First-principles data

Crystal  Symmetry  System  Method  Remark  Result  experiment
Cu4ZnSn  C2/m  -  GGA-PBEsol  -  ΔHf 0.0 eV per atom  -
SnZnSe2  P3m1  -  r2SCAN meta-GGA  -  calculated bandgap 0.7 eV  -
LaB6  Pm-3m  -  DFT-LDA  -  DOS within ~0.2 eV of EF 0.124 states/eV per atom  -
FeCoPI  -  free-standing 2D crystal  r2SCAN meta-GGA  doubtful  DOS within ~0.2 eV of EF 0.564 states/eV per atom  -
MnP-type WP  Pnma  -  HSE06 hybrid DFT  -  calculated bandgap 0.0 eV  band gap = 0 eV (a metal, no gap)
In3Ga3NP4As  P1  -1.5% biaxial strain in the (010) plane  GGA-PBEsol  -  average volume per atom 21 A^3/atom  -
CH4N2S  P21212  -  HSE12s+SOC  doubtful  direction-averaged hole mass mh (harmonic mean) 1.804 m₀  -
Mn3Co5Pd2  P3m1  -  GGA-PBEsol  -  magnetic moment per atom 0.6 μ_B/atom  -
C15Bi2O15W3  P-1  at 2 GPa  r2SCAN+rVV10  -  a-axis length 6.530 Å; b 10.32 Å; unit-cell edge length c 16.29 Å; density 4.421 g/cc; mean nearest-neighbour distance 1.316 Å; shortest O–X distance (X in the first shell) 1.142 Å  C15Bi2O15W3 (P-1): a = 6.927, b = 10.853, c = 17.25 Å (X-ray diffraction, on the paper's own axes)
TiTaRe4  F-43m  on the lattice of TiTaCr4  r2SCAN meta-GGA  -  DOS within ~0.2 eV of EF 0.841 states/eV per atom  -
VN (vanadium mononitride)  I41md  -  r2SCAN+rVV10  doubtful: the gap is so narrow that the bands may be crossed or inverted  calculated bandgap 0.1 eV  VN (NaCl type, Fm-3m): band gap = 0 eV (a metal, no gap)
BiSe2 (bismuth diselenide)  R-3m  -  OFR2  doubtful: it includes the strain energy of another functional's geometry  ΔHf -0.2 eV per atom  -
NbCo2  P63/mmc  -1.5% uniaxial strain along [0001], other dimensions held  HSE06 hybrid DFT  doubtful  E_strained − E_unstrained 2.757 meV/atom; applied uniaxial stress (σ > 0 for tension) -4.252 GPa  -
Li2CdSiS2Se2  Fmm2  -  BEEF-vdW  -  calculated bandgap 1.9 eV  -
Sc4WMn5  P4/mmm  -  optPBE-vdW  -  DOS within ~0.2 eV of EF 1.172 states/eV per atom; DOS spin polarization near EF -45.60 %; largest on-site spin moment 2.023 Bohr magnetons  -
Pb7S5Se2  R-3m  -  DFT-LDA  doubtful: it includes the strain energy of another functional's geometry  ΔHf -0.7 eV per atom  -